{"formula": "Fr2RbCeCl6", "sg": "Fm-3m", "xc": "r²SCAN+U", "field gradient Vzz (Fr) [×10²¹ V/m²]": 0.00, "field gradient Vzz (Rb) [×10²¹ V/m²]": 0.00, "field gradient Vzz (Ce) [×10²¹ V/m²]": 0.00, "field gradient Vzz (Cl) [×10²¹ V/m²]": 0.97, "field gradient's asymmetry (Cl)": 0.00, "quadrupole coupling size (Cl) [MHz]": 1.93}
{"formula": "RbAlF4", "sg": "Pmmn, orthorhombic", "xc": "r2SCAN", "bulk modulus [GPa]": 50}
{"formula": "MOF-76 (C9H3DyO6)", "xc": "r²SCAN+rVV10", "nearest neighbours (H–C) [Å]": 1.08, "nearest neighbours (C–O) [Å]": 1.26, "nearest neighbours (C–C) [Å]": 1.39, "nearest neighbours (Dy–O) [Å]": 2.24}
{"formula": "SrRuO3", "sg": "Cmcm, orthorhombic", "xc": "r2SCAN", "volume [Å³ per atom]": 12.2, "experimental value": "SrRuO3 (Pnma): volume 12.08 Å³/atom (diffraction)"}
{"formula": "MnSiN2", "sg": "Pna21", "xc": "r2SCAN", "electron mass (along c) [m_e]": 2.8, "electron mass (along b) [m_e]": 3.5, "electron mass (along a) [m_e]": 4.1}
{"formula": "Rb2TcI5Br", "sg": "I4mm", "xc": "r²SCAN+rVV10 shifted to the HSE06 gap", "calculated onset above band gap [eV]": 0.25, "onset of direct absorption at 10 per μm [eV]": 2.31, "direct absorption at 589 nm [per μm]": 1.7, "efficiency of an ideal solar cell 0.5 μm thick by direct absorption [%]": 22.2}
{"formula": "SiO2", "sg": "Ima2, orthorhombic", "xc": "r2SCAN", "mean electron mass [electron masses]": 0.62, "experimental value": "SiO2 (amorphous): electron mass 0.5 m_e (film, tunnelling effective mass, thermally grown thin oxide, Fowler-Nordheim tunnelling)"}
{"formula": "Mn12O7F17", "sg": "P1, triclinic", "xc": "r²SCAN+U", "calculated band gap [eV]": 0.49}
{"formula": "KBe2PuCl8", "sg": "R-3, rhombohedral", "xc": "r²SCAN+rVV10", "nearest neighbours (Be–Cl) [Å]": 1.93, "nearest neighbours (Pu–Cl) [Å]": 2.74, "nearest neighbours (K–Cl) [Å]": 3.49}
{"formula": "Sc2IrAl3", "sg": "R-3m, rhombohedral", "xc": "r2SCAN", "energy of formation [eV per atom]": -0.81}
{"formula": "Ba3Pd2Pt7", "sg": "R-3m, rhombohedral", "xc": "r2SCAN", "shear modulus [GPa]": 49.3, "Young's modulus [GPa]": 131, "Poisson ratio": 0.33, "density [g/cm³]": 13.6, "hydrostatic bulk modulus [GPa]": 128, "universal anisotropy index": 0.11}
{"formula": "ZrPd5", "sg": "Cmmm", "xc": "r2SCAN", "interband ε2 (3 eV)": 18, "interband ε2 (5 eV)": 7.6}